Relaxed structures from a DFT study of interstitial Pd in CeO2 (Fm-3m)

They can include metastable forms and reference structures, such as a clean host or a free molecule. Learned potentials proposed many of the starting structures, and made any amorphous part.

A periodic cell (Ce39O78Pd, charge +1, atomic moments summing to 1 μB), relaxed in r2SCAN:
118
Lattice="-8.1565 5.4377 8.1565 -8.1565 -8.1565 5.4377 8.1565 5.4377 8.1565" pbc="T T T"
O -1.359 -1.371 1.36
Ce -2.704 -0.018 2.716
O -3.962 1.242 4.038
O -4.074 -4.121 4.073
O -4.067 -1.436 4.083
O -1.343 -1.38 4.083
O -1.285 1.347 4.083
O 1.395 1.361 4.077
Ce -5.437 -5.423 5.446
Ce -2.7 -2.755 5.439
Ce -5.369 -0.139 5.441
Ce 0.037 -0.021 5.44
Ce -2.579 2.649 5.439
Pd -5.437 2.719 5.438
Ce 2.719 2.719 5.438
O -6.791 -6.786 6.802
O -6.797 -4.066 6.799
O -4.08 -4.106 6.8
O -4.069 -1.433 6.796
O -1.348 -1.372 6.79
O -6.789 -1.339 6.803
O -3.968 1.245 6.845
O -1.285 1.35 6.798
O 1.394 1.361 6.801
O -6.706 1.454 6.774
O -4.175 3.977 6.77
O -1.382 4.066 6.804
O 1.338 4.08 6.797
O 4.043 4.078 6.799
O -6.912 4.196 6.839
Ce -8.14 -5.437 8.146
Ce 2.714 5.42 8.142
Ce -5.444 -2.733 8.174
Ce -8.155 0.005 8.157
Ce -2.706 -0.013 8.164
Ce 0.016 2.726 8.174
Ce -2.723 5.428 8.159
Ce -5.438 2.718 8.309
O -9.537 -4.089 9.516
O -6.818 -4.077 9.52
O -4.112 -4.079 9.514
O -9.52 -1.363 9.505
O -6.814 -1.36 9.518
O -4.1 -1.357 9.517
O -1.37 -1.346 9.525
O -9.519 1.348 9.512
O -6.811 1.349 9.518
O -1.36 1.381 9.526
O 1.362 1.388 9.515
O -4.063 4.086 9.526
O -1.348 4.094 9.529
O 1.359 4.089 9.523
O 4.072 4.068 9.513
O -4.088 1.371 9.567
O -6.786 4.074 9.56
Ce -8.162 -2.714 10.87
Ce -2.755 -2.697 10.874
Ce -10.872 -0.01 10.868
Ce -5.443 -0.009 10.892
Ce -0.018 0.037 10.876
Ce -8.167 2.718 10.888
Ce -2.703 2.727 10.892
Ce 2.719 2.705 10.869
Ce 0.004 5.448 10.874
Ce -5.432 5.455 10.891
O -12.246 -1.393 12.235
O -9.53 -1.375 12.228
O -6.811 -1.364 12.232
O -4.092 -1.358 12.224
O -1.375 -1.338 12.231
O -9.517 1.34 12.227
O -6.801 1.357 12.219
O -1.358 1.379 12.244
O 1.356 1.403 12.242
O -6.783 4.077 12.247
O -4.065 4.084 12.238
O -1.345 4.094 12.242
O 1.372 4.111 12.236
O -4.057 6.796 12.236
O -1.336 6.81 12.229
O -4.075 1.361 12.251
O 1.457 6.898 12.263
Ce -0.014 -2.701 13.598
Ce -8.172 -0.008 13.578
Ce -2.708 0.001 13.582
Ce -5.432 2.728 13.578
Ce -0.002 2.729 13.602
Ce -2.713 5.434 13.6
Ce -0.14 8.227 13.594
O -12.233 -1.37 14.947
O -9.526 -1.375 14.942
O -6.812 -1.367 14.944
O -4.088 -1.355 14.91
O -9.514 1.338 14.945
O -6.787 1.348 14.904
O -1.359 -1.347 14.955
O -4.064 1.37 14.952
O -1.356 1.371 14.958
O -6.774 4.077 14.954
O -4.06 4.079 14.953
O -1.354 4.082 14.965
O -4.057 6.797 14.95
O -1.338 6.809 14.954
O -1.433 9.529 14.95
Ce -5.437 0.001 16.162
Ce -10.89 -0.006 16.297
Ce -8.168 2.732 16.307
Ce -2.719 2.714 16.314
Ce -5.431 5.452 16.296
Ce -2.734 8.157 16.325
O -6.907 1.474 17.626
O -4.169 1.266 17.697
O -9.589 1.37 17.673
O -4.086 4.058 17.667
O -6.805 4.152 17.675
O -4.077 6.785 17.672
Ce -5.506 2.858 19.03
O -6.808 4.156 20.388

A periodic cell (Ce39O78Pd, charge +3, atomic moments summing to 0.9 μB), relaxed in r2SCAN:
118
Lattice="-8.1565 5.4377 8.1565 -8.1565 -8.1565 5.4377 8.1565 5.4377 8.1565" pbc="T T T"
O -1.36 -1.379 1.363
Ce -2.691 -0.037 2.701
O -3.927 1.201 3.996
O -4.072 -4.145 4.073
O -4.063 -1.473 4.078
O -1.341 -1.386 4.091
O -1.25 1.341 4.074
O 1.413 1.363 4.077
Ce -2.688 -2.765 5.441
Ce -5.344 -0.182 5.408
Ce 0.05 -0.034 5.441
Ce -2.534 2.621 5.404
Pd -5.437 2.719 5.438
Ce 2.719 2.719 5.438
Ce -5.434 -5.407 5.457
O -4.039 1.322 6.718
O -6.64 1.595 6.691
O -4.309 3.919 6.687
O -6.785 -6.771 6.804
O -4.071 -4.085 6.804
O -6.787 -4.041 6.798
O -4.047 -1.4 6.8
O -1.335 -1.385 6.81
O -6.787 -1.292 6.806
O -1.312 1.324 6.799
O 1.388 1.348 6.8
O -1.424 4.058 6.802
O 1.316 4.069 6.792
O 4.024 4.075 6.798
O -6.947 4.236 6.88
Ce -8.128 -5.428 8.137
Ce 2.708 5.403 8.132
Ce -5.444 -2.723 8.178
Ce -8.181 -0.017 8.188
Ce -2.707 -0.014 8.161
Ce 0.012 2.713 8.166
Ce -5.472 2.756 8.355
O -9.559 -4.084 9.496
O -6.823 -4.072 9.519
O -4.106 -4.067 9.514
O -9.519 -1.365 9.499
O -6.823 -1.359 9.526
O -4.101 -1.338 9.504
O -1.384 -1.334 9.503
O -9.531 1.334 9.527
O -6.83 1.349 9.494
O -4.095 1.378 9.531
O -1.381 1.38 9.513
O 1.351 1.366 9.509
O -4.059 4.109 9.494
O -1.349 4.099 9.53
O 1.345 4.067 9.512
O 4.067 4.053 9.509
O -6.792 4.086 9.597
Ce -8.162 -2.723 10.879
Ce -2.768 -2.685 10.873
Ce -10.878 -0.016 10.874
Ce -5.447 -0.011 10.893
Ce -0.031 0.046 10.872
Ce -8.177 2.714 10.902
Ce -2.713 2.727 10.89
Ce 2.715 2.688 10.857
Ce -0.019 5.414 10.853
Ce -5.427 5.472 10.9
O -9.526 -1.378 12.233
O -6.81 -1.369 12.243
O -4.096 -1.357 12.205
O -1.378 -1.333 12.222
O 1.344 -1.246 12.235
O -9.515 1.331 12.238
O -6.799 1.355 12.224
O -4.076 1.363 12.246
O -1.36 1.388 12.231
O 1.353 1.425 12.24
O -4.065 4.088 12.226
O -1.349 4.096 12.236
O 1.366 4.138 12.218
O -4.035 6.806 12.241
O -1.294 6.817 12.23
O -12.241 -1.419 12.252
O -6.779 4.075 12.265
O 1.591 6.957 12.345
Ce -10.856 -2.695 13.617
Ce -0.028 -2.681 13.612
Ce -8.162 -0.008 13.58
Ce -2.698 0.005 13.567
Ce -5.428 2.73 13.576
Ce 0.003 2.734 13.595
Ce -2.713 5.441 13.591
Ce -0.183 8.254 13.628
O -9.526 -1.38 14.941
O -4.083 -1.367 14.874
O -6.78 1.341 14.939
O -1.345 1.385 14.942
O -4.052 4.079 14.944
O -6.816 -1.39 14.975
O -12.22 -1.348 14.958
O -1.358 -1.34 14.951
O -9.495 1.339 14.957
O -4.045 1.37 14.976
O -6.774 4.057 14.966
O -1.356 4.084 14.971
O -4.052 6.792 14.951
O -1.315 6.803 14.974
O -1.468 9.534 14.957
Ce -5.404 -0.037 16.115
Ce -10.887 0.006 16.304
Ce -8.168 2.733 16.309
Ce -2.694 2.736 16.281
Ce -5.431 5.442 16.291
Ce -2.747 8.148 16.333
O -9.562 1.394 17.67
O -4.088 4.011 17.664
O -6.828 4.119 17.67
O -4.089 6.76 17.671
O -4.235 1.124 17.779
O -6.836 1.397 17.751
Ce -5.532 2.901 19.061

A periodic cell (Ce39O78Pd, charge +6), relaxed in r2SCAN:
118
Lattice="-8.1565 5.4377 8.1565 -8.1565 -8.1565 5.4377 8.1565 5.4377 8.1565" pbc="T T T"
O -1.346 -1.378 1.512
Ce -2.765 0.022 2.674
O -4.118 -4.13 4.022
O -4.181 -1.342 4.027
O -1.38 1.417 3.977
O 1.429 1.391 3.98
O -4.084 1.366 4.081
O -1.511 -1.302 4.676
Ce 0.038 0.423 5.286
Ce -5.506 -5.475 5.409
Ce -3.144 -2.762 5.397
Ce -5.485 0.028 5.444
Ce -2.75 2.762 5.429
Ce 2.767 2.776 5.444
O -6.796 -6.801 6.762
O -6.854 -4.07 6.763
O -4.181 -4.128 6.809
O -6.774 -1.365 6.786
O -4.028 -1.323 6.82
O -6.808 1.344 6.781
O -1.389 1.309 6.76
O -4.099 1.393 6.806
O 1.368 1.438 6.767
O -6.795 4.076 6.833
O -4.065 4.098 6.788
O -1.362 4.071 6.78
O 1.372 4.077 6.783
O 4.094 4.089 6.794
Ce -8.176 -5.367 8.052
Ce -8.166 -0.057 8.137
Ce -5.421 2.739 8.133
Ce 2.736 5.418 8.148
Ce -5.481 -2.716 8.183
Ce -2.796 0.105 8.224
Ce -0.001 2.768 8.15
O -1.387 -1.348 9.427
O -6.782 1.342 9.435
O -9.518 -4.073 9.481
O -6.796 -4.081 9.49
O -4.067 -4.053 9.516
O -9.544 -1.382 9.496
O -6.816 -1.382 9.502
O -4.089 -1.336 9.526
O -4.068 1.382 9.502
O -1.372 1.407 9.492
O 1.366 1.392 9.487
O -4.049 4.11 9.481
O 1.349 4.119 9.503
O 4.087 4.089 9.496
O -1.344 4.159 9.502
O -9.505 1.311 9.569
O -6.752 4.07 9.582
Ce -8.069 2.619 10.696
Ce -8.161 -2.761 10.827
Ce -10.89 -0.056 10.836
Ce -5.417 -0.036 10.847
Ce 2.643 2.754 10.835
Ce -5.367 5.485 10.788
Ce -2.748 -2.702 10.913
Ce -0.007 0.039 10.88
Ce -2.693 2.755 10.852
Ce -0.017 5.468 10.896
O -6.679 1.243 12.121
O -12.223 -1.37 12.239
O -6.789 -1.435 12.217
O -1.357 -1.361 12.181
O -9.507 -1.328 12.198
O -3.998 1.362 12.212
O -1.337 1.366 12.204
O 1.35 1.37 12.207
O -4.19 4.09 12.19
O -1.42 4.093 12.221
O 1.297 4.094 12.219
O -4.049 6.825 12.218
O -1.371 6.789 12.249
O 1.359 6.782 12.239
O -4.074 -1.367 12.251
O -9.339 1.526 12.417
O -7.129 3.841 12.464
Ce -8.068 -0.18 13.505
Ce -5.296 2.636 13.506
Ce -10.863 -2.702 13.587
Ce -0.003 -2.714 13.594
Ce -2.701 -0.019 13.561
Ce -0.023 2.734 13.561
Ce -2.731 5.436 13.607
Pd -8.448 2.814 13.693
Ce -0.012 8.081 13.683
O -7.13 1.589 14.726
O -1.367 -1.372 14.896
O -6.753 -1.285 14.95
O -4.194 1.312 14.938
O -1.425 1.362 14.917
O -4.07 4.063 14.934
O -1.359 4.072 14.939
O -12.224 -1.364 14.962
O -4.052 -1.386 14.99
O -9.508 -1.198 14.952
O -9.669 1.971 15.025
O -6.518 4.135 15.018
O -7.948 4.181 15.043
O -4.064 6.819 14.973
O -1.366 6.781 14.989
O -1.357 9.51 15.036
Ce -2.733 2.721 16.297
Ce -2.706 8.169 16.331
Ce -5.376 -0.066 16.362
Ce -10.921 -0.015 16.36
Ce -5.346 5.552 16.392
Ce -8.115 2.601 16.736
O -6.735 1.284 17.722
O -4.067 1.367 17.669
O -4.067 4.118 17.688
O -4.054 6.826 17.684
O -9.525 1.3 17.766
O -6.786 4.08 17.752
Ce -5.398 2.728 19.087
O -6.805 4.076 20.405

A periodic cell (Ce39O78Pd, charge +5, atomic moments summing to 0.9 μB), relaxed in r2SCAN:
118
Lattice="-8.1565 5.4377 8.1565 -8.1565 -8.1565 5.4377 8.1565 5.4377 8.1565" pbc="T T T"
O -1.371 -1.36 1.374
Ce -2.688 -0.05 2.685
O -3.982 1.261 3.988
O -4.072 -4.124 4.075
O -4.07 -1.445 4.071
O -1.356 -1.373 4.09
O -1.278 1.35 4.059
O 1.4 1.367 4.073
Ce -2.697 -2.754 5.44
Ce -5.391 -0.221 5.397
Ce 0.04 -0.026 5.432
Pd -5.437 2.719 5.437
Ce -2.494 2.671 5.389
Ce 2.719 2.719 5.437
Ce -5.431 -5.392 5.465
O -4.201 1.487 6.566
O -6.673 1.599 6.677
O -4.314 3.955 6.67
O -6.788 -6.769 6.797
O -4.072 -4.052 6.809
O -6.786 -4.038 6.801
O -1.336 -1.386 6.816
O -6.798 -1.297 6.804
O -4.045 -1.33 6.808
O -1.38 1.321 6.8
O 1.356 1.346 6.796
O -1.416 4.07 6.8
O 1.323 4.067 6.792
O 4.038 4.071 6.801
O -6.893 4.176 6.887
Ce -8.118 -5.418 8.132
Ce 2.707 5.393 8.128
Ce -5.439 -2.715 8.187
Ce -8.191 -0.027 8.206
Ce -2.69 -0.029 8.195
Ce 0.009 2.705 8.163
Ce -5.485 2.772 8.381
O -9.537 -4.063 9.487
O -6.803 -4.065 9.518
O -4.076 -4.066 9.517
O -9.513 -1.354 9.5
O -6.814 -1.353 9.529
O -4.087 -1.342 9.516
O -1.383 -1.334 9.496
O -9.529 1.347 9.535
O 1.353 1.332 9.503
O -6.828 1.36 9.505
O -4.087 1.372 9.473
O -1.374 1.369 9.515
O 1.34 4.046 9.506
O -4.067 4.118 9.49
O -1.355 4.095 9.522
O 4.069 4.05 9.515
O -6.811 4.1 9.59
Ce 2.712 2.673 10.848
Ce -0.032 5.391 10.842
Ce -8.148 -2.71 10.885
Ce -2.758 -2.693 10.881
Ce -10.867 -0.002 10.88
Ce -5.446 -0.012 10.896
Ce -0.022 0.035 10.872
Ce -8.178 2.715 10.915
Ce -2.716 2.725 10.884
Ce -5.425 5.482 10.903
O -9.514 -1.364 12.24
O -6.801 -1.367 12.245
O -4.088 -1.36 12.208
O -1.363 -1.346 12.223
O 1.351 -1.273 12.242
O -9.514 1.344 12.245
O -6.799 1.356 12.248
O -4.077 1.362 12.22
O -1.361 1.374 12.224
O 1.353 1.405 12.237
O -4.075 4.085 12.223
O -1.362 4.083 12.229
O 1.351 4.113 12.208
O -4.041 6.807 12.239
O -1.302 6.805 12.232
O -12.227 -1.394 12.261
O -6.787 4.079 12.261
O 1.596 6.92 12.362
Ce -10.844 -2.673 13.627
Ce -0.03 -2.669 13.627
Ce -8.16 -0.007 13.585
Ce -2.697 0.004 13.554
Ce -5.43 2.73 13.573
Ce -0.009 2.721 13.589
Ce -2.728 5.429 13.584
Ce -0.225 8.204 13.643
O -9.521 -1.377 14.947
O -4.064 -1.382 14.879
O -1.347 -1.358 14.939
O -1.347 1.372 14.934
O -4.062 4.072 14.939
O -6.809 -1.4 14.979
O -12.216 -1.328 14.963
O -9.501 1.349 14.954
O -6.789 1.345 14.996
O -4.048 1.358 14.963
O -6.789 4.06 14.954
O -1.363 4.072 14.969
O -4.074 6.784 14.951
O -1.339 6.781 14.982
O -1.441 9.525 14.972
Ce -5.39 -0.054 16.088
Ce -10.884 0.013 16.306
Ce -8.186 2.747 16.274
Ce -2.685 2.746 16.262
Ce -5.437 5.433 16.282
Ce -2.758 8.137 16.336
O -9.496 1.397 17.669
O -6.831 4.048 17.661
O -4.078 4.016 17.665
O -4.09 6.757 17.668
O -4.202 1.12 17.792
O -6.674 1.232 17.902
Ce -5.484 2.939 19.072

A periodic cell (Ce20O40Pd, charge +2), relaxed in r2SCAN:
61
Lattice="-2.7188 5.4377 8.1565 8.1565 5.4377 2.7188 -8.1565 5.4377 -2.7188" pbc="T T T"
O -6.813 6.908 -1.405
Ce -2.68 2.657 -0.039
Ce -5.45 4.916 -0.04
Pd -5.46 7.426 -0.026
Ce -2.619 8.248 -0.028
O -1.415 4.108 1.34
O 1.321 4.122 1.307
O -1.394 6.81 1.344
O 1.33 6.796 1.322
O -6.837 6.919 1.333
O 1.329 9.444 1.292
O -1.34 9.546 1.318
O -4.075 9.562 1.348
O -4.082 4.011 1.359
O -4.1 6.91 1.35
Ce -0.137 2.813 2.684
Ce -2.761 5.465 2.716
Ce 2.7 5.455 2.688
Ce -0.071 8.098 2.696
Ce -2.733 10.889 2.681
Ce -5.46 8.253 2.807
O -1.418 4.12 4.041
O -1.401 6.803 4.047
O 6.794 6.808 4.03
O -9.52 9.529 4.038
O -1.383 9.528 4.034
O -1.39 12.265 4.037
O 1.321 4.129 4.064
O -4.105 6.829 4.059
O 1.333 6.802 4.058
O 4.07 6.796 4.054
O -6.807 9.546 4.083
O 1.312 9.45 4.057
O -4.101 9.557 4.087
O -4.097 12.239 4.073
Ce -0.009 5.451 5.409
Ce -2.737 8.179 5.407
Ce -5.428 10.901 5.432
Ce -0.046 10.901 5.381
Ce -2.734 13.615 5.407
Ce 2.712 8.097 5.461
O 1.332 9.546 6.726
O -1.373 9.555 6.727
O -1.378 12.236 6.742
O -4.072 6.802 6.767
O -1.367 6.828 6.754
O 1.358 6.81 6.784
O -6.781 9.436 6.75
O -4.088 9.529 6.78
O 4.049 9.528 6.772
O 1.328 12.248 6.753
O -6.805 12.327 6.778
O -4.085 12.266 6.774
Ce -0.014 8.25 8.008
Ce -2.711 5.462 8.096
Ce -2.741 10.886 8.136
Ce 2.695 10.886 8.12
Ce -0.031 13.53 8.069
O 1.363 9.551 9.464
O 4.1 9.556 9.489
O 1.351 12.226 9.476

A periodic cell (Ce20O40Pd, charge +2), relaxed in r2SCAN with forces of up to 0.25 eV/Å left:
61
Lattice="-2.7188 5.4377 8.1565 8.1565 5.4377 2.7188 -8.1565 5.4377 -2.7188" pbc="T T T"
O -6.787 6.795 -1.401
O -4.071 6.788 -1.354
Ce -2.72 2.719 -0.004
Ce -5.426 5.436 0.01
Ce -2.717 8.155 -0.001
O -4.063 4.05 1.338
O -1.34 4.081 1.318
O 1.372 4.083 1.301
O -6.695 6.753 1.325
O -1.342 6.799 1.343
O -1.364 9.525 1.35
O 4.06 4.074 1.372
O -4.015 6.773 1.361
O 1.347 6.792 1.408
O 4.058 6.794 1.395
O -4.045 9.501 1.377
O 1.352 9.515 1.397
Ce 0.055 2.753 2.549
Ce -2.693 5.424 2.712
Ce 2.707 5.409 2.73
Ce -5.288 8.094 2.689
Pd -8.161 8.153 2.713
Ce -0.026 8.169 2.706
Ce -2.726 10.864 2.692
O -7.004 9.318 3.897
O 1.37 4.054 4.012
O -1.359 4.163 4.072
O -4.057 6.795 4.082
O 1.354 6.804 4.089
O 4.085 6.763 4.088
O 6.793 6.798 4.124
O -1.375 6.876 4.064
O -4.144 9.524 4.077
O 1.364 9.473 4.094
O -9.624 9.564 4.112
O -1.396 9.593 4.064
O -4.012 12.226 4.075
O -1.156 12.424 4.248
Ce -0.047 5.606 5.406
Ce 2.75 8.132 5.417
Ce -2.749 8.177 5.454
Ce 0.049 10.701 5.464
Ce -5.428 10.888 5.459
Ce -2.869 13.657 5.462
O -6.794 9.517 6.743
O 1.395 6.715 6.807
O -4.095 6.824 6.812
O -1.363 6.839 6.776
O 1.374 9.431 6.807
O -4.083 9.549 6.782
O -1.353 9.509 6.781
O 4.058 9.518 6.788
O 1.363 12.143 6.8
O -4.109 12.248 6.774
O -1.365 12.261 6.853
Ce -2.73 5.44 8.143
Ce -2.708 10.904 8.14
Ce 0.026 8.14 8.164
Ce 2.692 10.886 8.157
Ce -0.052 13.56 8.316
O 4.013 9.539 9.51

A periodic cell (Ce20O40Pd, charge +4), relaxed in r2SCAN with forces of up to 0.12 eV/Å left:
61
Lattice="-2.7188 5.4377 8.1565 8.1565 5.4377 2.7188 -8.1565 5.4377 -2.7188" pbc="T T T"
O -4.114 6.817 -1.354
O -6.857 6.645 -1.335
Ce -2.75 2.75 -0.025
Ce -5.45 5.393 0.031
Ce -2.749 8.171 -0.002
Ce -0.067 10.839 0.006
O 1.495 3.942 1.119
O 1.568 6.438 1.064
O -1.363 4.132 1.319
O 4.037 4.34 1.345
O -4.077 6.81 1.336
O -1.346 6.861 1.317
O -4.107 9.529 1.329
O -4.121 4.086 1.357
O -6.824 6.863 1.382
O 4.135 6.956 1.447
O 1.296 9.35 1.384
O -1.417 9.546 1.361
Ce -0.05 2.736 2.647
Ce -5.423 8.202 2.629
Ce -2.759 5.451 2.686
Ce -0.098 8.203 2.745
Ce -2.76 10.921 2.687
Ce 2.742 5.528 2.873
O -1.385 12.28 3.949
O -1.399 4.087 4.017
O 1.32 4.125 3.969
O -1.443 6.811 4.039
O 6.761 6.835 4.027
O 1.303 6.866 3.992
O -6.817 9.347 3.989
O -4.101 9.544 4.013
O -1.411 9.529 4.045
O 4.022 6.843 4.143
O -4.174 6.858 4.059
O -9.533 9.617 4.073
O 1.316 9.562 4.123
O -4.123 12.274 4.066
Ce -0.105 10.968 5.222
Ce -0.068 5.394 5.344
Ce -2.771 8.172 5.379
Ce 2.687 8.173 5.444
Ce -5.453 10.834 5.366
Ce -2.766 13.627 5.399
O 1.339 6.646 6.71
O -1.403 6.824 6.73
O -4.124 9.513 6.716
O -6.861 9.61 6.742
O -1.409 9.787 6.743
O -1.497 12.405 6.653
O -4.034 6.811 6.77
O 3.998 9.57 6.776
O -4.202 12.249 6.76
O 1.133 9.377 6.962
O 1.065 11.875 7.031
Ce -2.954 10.948 8.038
Ce -0.039 7.741 8.127
Pd -0.044 10.492 8.121
Ce -0.042 13.691 8.125
Ce 2.867 10.95 8.216
O 4.04 9.512 9.534

A periodic cell (Ce39O78Pd), relaxed in r2SCAN:
118
Lattice="-8.1565 5.4377 8.1565 -8.1565 -8.1565 5.4377 8.1565 5.4377 8.1565" pbc="T T T"
O -1.241 -1.305 1.302
Pd -2.724 -2.712 2.718
Ce -2.684 0.126 2.751
O -4.2 -4.132 4.133
O -1.304 -1.239 4.132
O -4.065 1.394 4.077
O -1.349 1.425 4.087
O 1.375 1.372 4.076
O -4.134 -1.311 4.199
Ce -5.45 -5.437 5.441
Ce -5.442 0.002 5.448
Ce 0.004 0.015 5.44
Ce -2.717 2.742 5.446
Ce 2.714 2.717 5.436
Ce -2.755 -2.682 5.564
O -6.792 -6.789 6.806
O -6.805 -4.066 6.813
O -4.08 -4.061 6.85
O -6.806 -1.365 6.806
O -1.374 -1.352 6.842
O -6.79 1.368 6.787
O -4.066 1.366 6.804
O -1.358 1.379 6.809
O 1.364 1.372 6.803
O -6.792 4.069 6.78
O -4.071 4.072 6.797
O -1.354 4.101 6.8
O 1.363 4.083 6.803
O 4.078 4.075 6.829
O -4.087 -1.349 6.871
Ce -8.155 0.001 8.145
Ce -5.414 2.719 8.14
Ce -8.143 -5.414 8.158
Ce -5.453 -2.712 8.184
Ce -2.719 0.02 8.181
Ce -0.005 2.719 8.151
Ce -2.715 5.438 8.164
Ce 2.721 5.433 8.166
O -9.461 1.313 9.396
O -9.511 -4.062 9.519
O -6.796 -4.07 9.53
O -4.079 -4.079 9.545
O -9.532 -1.39 9.516
O -6.802 -1.355 9.534
O -4.085 -1.356 9.55
O -1.368 -1.36 9.533
O -6.753 1.373 9.516
O -4.068 1.361 9.523
O -1.37 1.366 9.522
O 1.315 1.358 9.531
O -6.725 4.088 9.503
O -4.043 4.084 9.511
O -1.338 4.083 9.512
O 1.385 4.08 9.518
O 4.177 3.981 9.616
Ce -10.912 -0.12 10.841
Ce -8.032 2.756 10.838
Ce -8.149 -2.716 10.879
Ce -2.723 -2.713 10.873
Ce -5.435 -0.009 10.884
Ce -0.028 -0.014 10.88
Ce -2.72 2.72 10.875
Ce 2.59 2.685 10.911
Ce -0.006 5.45 10.866
Ce -5.413 5.455 10.87
O -9.622 1.466 12.131
O -12.235 -1.402 12.222
O -6.794 -1.363 12.249
O -4.085 -1.365 12.25
O -1.376 -1.363 12.242
O -9.514 -1.329 12.229
O -6.827 1.36 12.231
O -4.104 1.357 12.237
O -1.399 1.357 12.238
O 1.283 1.354 12.247
O -6.754 4.083 12.219
O -4.069 4.075 12.228
O -1.371 4.08 12.226
O 1.313 4.069 12.233
O -4.072 6.801 12.216
O -1.355 6.797 12.2
O 1.361 6.797 12.216
Ce -16.303 -2.717 13.589
Ce -8.161 0.008 13.584
Ce -2.726 0.003 13.586
Ce -5.436 2.722 13.599
Ce -0.027 2.723 13.61
Ce -2.721 5.422 13.568
Ce 0.013 8.153 13.566
O -12.221 -1.353 14.945
O -9.511 -1.351 14.938
O -6.803 -1.353 14.938
O -4.086 1.342 14.95
O -9.518 1.365 14.921
O -6.804 1.358 14.946
O -6.805 4.069 14.947
O -4.082 4.063 14.941
O -1.374 4.075 14.946
O -4.066 6.793 14.907
O -1.353 6.791 14.88
O -1.359 9.502 14.899
O -4.082 -1.383 14.958
O -1.36 -1.315 14.965
O -1.369 1.369 14.953
Ce -2.684 8.123 16.187
Ce -10.874 -0.002 16.315
Ce -5.447 0.001 16.308
Ce -8.153 2.724 16.314
Ce -2.723 2.7 16.304
Ce -5.444 5.427 16.309
O -9.517 1.363 17.641
O -4.133 6.683 17.615
O -4.085 1.348 17.669
O -6.799 1.355 17.658
O -4.091 4.019 17.663
O -6.815 4.069 17.674
Ce -5.453 2.7 19.029
O -6.805 4.074 20.381

A periodic cell (Ce20O40Pd), relaxed in r2SCAN with forces of up to 0.19 eV/Å left:
61
Lattice="-2.7188 5.4377 8.1565 8.1565 5.4377 2.7188 -8.1565 5.4377 -2.7188" pbc="T T T"
O -4.096 4.1 -1.359
O -6.805 6.805 -1.36
O -4.095 6.767 -1.358
Ce -2.741 2.821 0.005
Ce -5.478 5.44 0.005
Ce -2.744 8.021 0.008
O -6.831 6.807 1.342
O -4.103 6.782 1.35
O -4.106 4.097 1.351
O -1.399 4.1 1.359
O 1.293 4.097 1.362
O -1.394 6.785 1.359
O 1.297 6.805 1.363
O -4.141 9.505 1.394
O -1.368 9.513 1.405
O 1.349 9.528 1.359
Pd 5.3 5.34 2.545
Ce -0.048 2.711 2.714
Ce -2.729 5.441 2.726
Ce 2.536 5.457 2.723
Ce -5.463 8.186 2.691
Ce -0.055 8.189 2.72
Ce -2.752 10.893 2.802
O -4.104 6.807 4.046
O -1.401 4.09 4.083
O 1.293 4.096 4.074
O -1.398 6.803 4.083
O 1.3 6.806 4.074
O 4.028 6.829 4.101
O 6.79 6.831 4.108
O -9.513 9.532 4.087
O -6.813 9.527 4.07
O -4.105 9.528 4.096
O -1.397 9.534 4.105
O 1.324 9.527 4.06
O -4.105 12.245 4.097
O -1.393 12.242 4.1
Ce -0.038 5.447 5.447
Ce 2.696 8.148 5.415
Ce -5.472 10.877 5.421
Ce -0.033 10.886 5.426
Ce -2.747 8.159 5.453
Ce -10.808 10.894 5.451
Ce -2.743 13.613 5.458
O 1.343 9.535 6.744
O -4.065 6.849 6.778
O -1.362 6.804 6.803
O 1.341 6.804 6.789
O -4.103 9.54 6.804
O -1.38 9.529 6.806
O 4.054 9.529 6.768
O -4.103 12.223 6.804
O -1.382 12.241 6.806
O 1.341 12.245 6.754
Ce 2.7 10.894 7.985
Ce -2.734 10.877 8.139
Ce -0.011 8.172 8.155
Ce -0.012 13.597 8.16
O 1.28 9.461 9.458
O 4.105 9.506 9.498
O 1.299 12.285 9.478
